Calculated properties

r2SCAN gives rhombohedral O3SnZn (#155) a mh* (harmonic average over directions) of 1.664 m_e, a Hill shear modulus of 61.07 GPa, a VRH Young's modulus of 164.5 GPa, a stiffness matrix element C11 of 288.4 GPa and a stiffness matrix element C12 of 159.4 GPa. PBE gives monoclinic Lu2O8PTa (#8) (remark: doubtful) a mh* (harmonic average over directions) of 2.990 m_e. PBEsol gives tetragonal ordered InP0.5As0.5 (#115) (-2% biaxial strain in the (100) plane) a computed energy gap of 0.20 eV. MACE-MPA-0 (machine-learned potential) gives tetragonal KLaO6Sn2 (#123) (+0.5% biaxial strain in the (001) plane) an atomic volume of 13.9 Å³ per atom. PBEsol predicts that cubic CoO (#225) (remark: not the ground state) has an electronic density of states near the Fermi level (within about 0.2 eV) of 1.994 states/eV per atom, an average vF of 1.379 10⁵ m/s, a spin polarization near the Fermi level of -68.92 % and a highest spin magnetic moment among all atomic sites of 2.352 μ_B. Experimentally, it has an ordered moment of 3.8 μB (rock salt, for Co). PBE predicts that rhombohedral As2CoNiSi2 (#160) has an atomic volume of 14.9 Å³ per atom. SevenNet-0 (machine-learned potential) predicts that Ga5AlN6 (P3m1) (-3.6% biaxial strain in the (10-10) plane) has a ΔE vs. the undeformed cell of 32.45 meV atom⁻¹ and a half-trace of the in-plane stress tensor (compression negative) of -12.85 GPa. PBE predicts that GeSi6C7 (I-4m2) (-3% biaxial strain in the (100) plane) has a computed energy gap of 0.94 eV. PBE gives tetragonal Fe2La7Zn (#127) a computed band gap on the k-point mesh, which may exceed the true gap (0 if below 0.1 eV) of 0.00 eV. PBE predicts that orthorhombic HInO2 (#31) (-3.6% biaxial strain in the (001) plane) (remark: without LO-TO splitting) has a top zone-centre optical mode of 2084 1/cm. PBEsol predicts that hexagonal LaRh5 (#191) has a formation enthalpy of -0.26 eV/atom. GW (G0W0@PBE) gives cubic ordered Al0.75Ga0.25N (#221) (at 3 GPa) a computed energy gap of 3.46 eV. In the lab, Al0.75Ga0.25N (alloy, wurtzite, P63mc) shows a band gap of 5.25 eV (film, 300 K, deep-UV photoluminescence). PBEsol predicts that cubic TeZn (#216) (+1% biaxial strain in the (110) plane) has a frequency of the lowest Γ-point optical mode (negative values denote imaginary frequencies) of 175.4 1/cm. PBE predicts that monoclinic ordered Ga0.8Al0.2N (#8) has an atomic volume of 11.5 Å³ per atom. PBE predicts that CeS (Fm-3m) (remark: doubtful) has an electronic density of states near the Fermi level (within about 0.2 eV) of 2.639 states/eV per atom. r2SCAN gives trigonal Mg2O3Zn (#164) (+1.6% uniaxial strain along [0001]) (remark: without LO-TO splitting) a top zone-centre optical mode of 629 1/cm. PBE0 predicts that α-ClCs (#221) (+1% biaxial strain in the (001) plane) has a computed smallest direct gap of 6.972 eV. In experiments on unstrained ClCs (Pm-3m), the band gap is 8.3 eV. PBE gives Al6PAs3Sb2 (P3m1) (-0.8% biaxial strain in the (10-10) plane) a mh* (harmonic average over directions) of 0.266 m_e, a ΔE vs. the undeformed cell of 1.357 meV atom⁻¹ and a half-trace of the in-plane stress tensor (compression negative) of -1.054 GPa. PBE+U gives monoclinic As2Co2NiO8 (#14) a net magnetic moment μ of 0.00 μB/atom. PBE+U gives Ba2Fe3O5 (P2/m) a net magnetic moment μ of 0.00 μB/atom. PBE+D3(BJ) predicts that trigonal ordered WSe1.75Te0.25 (#156) (+1.5% biaxial strain in the (0001) plane) has an atomic volume of 20.9 Å³ per atom. PBE predicts that hexagonal CoLi8O6 (#185) has an atomic volume of 9.6 Å³ per atom. rev-vdW-DF2 predicts that hexagonal ordered Sn0.5Si0.5C (#187) has a formation enthalpy of 1.07 eV/atom. PBEsol predicts that orthorhombic MgSn3 (#65) (on the lattice of MgIn3) has a ⟨dNN⟩ of 3.207 angstrom and a ⟨dNN⟩ (Sn site, 12-fold coordination) of 3.237 angstrom. PET-OMat-S (machine-learned potential) gives orthorhombic O8RuV3 (#47) (remark: doubtful: it relaxed to a cell whose proportions differ from the given one's by over 8%; without LO-TO splitting) a top zone-centre optical mode of 780 1/cm. GW (G0W0@PBE) gives GaAl3PAs3 (Pm) a computed smallest direct gap of 2.091 eV. PBEsol predicts that Al8P5As3 (Pm) (on the lattice of Ga8P5As3) has a computed energy gap of 1.59 eV. AM05 predicts that monoclinic O2Si (#15) (+1.6% biaxial strain in the (010) plane) has a computed energy gap of 5.64 eV. When unstrained O2Si (phase not stated) is measured, the band gap is 9.0 eV (300 K). PET-OMat-S (machine-learned potential) gives tetragonal CoCuW2 (#123) an atomic volume of 13.6 Å³ per atom. PBEsol gives orthorhombic ordered TiSi0.5Ge0.5 (#51) (+2% biaxial strain in the (010) plane) an electronic density of states near the Fermi level (within about 0.2 eV) of 0.654 states/eV per atom and a half-trace of the in-plane stress tensor (compression negative) of 2.285 GPa. WC gives tetragonal BrH5Sn2Tl2 (#123) (at 1 GPa) an atomic volume of 18.6 Å³ per atom. PET-OMat-S (machine-learned potential) gives CaMgTa2N4 (I-4m2) an atomic volume of 11.2 Å³ per atom.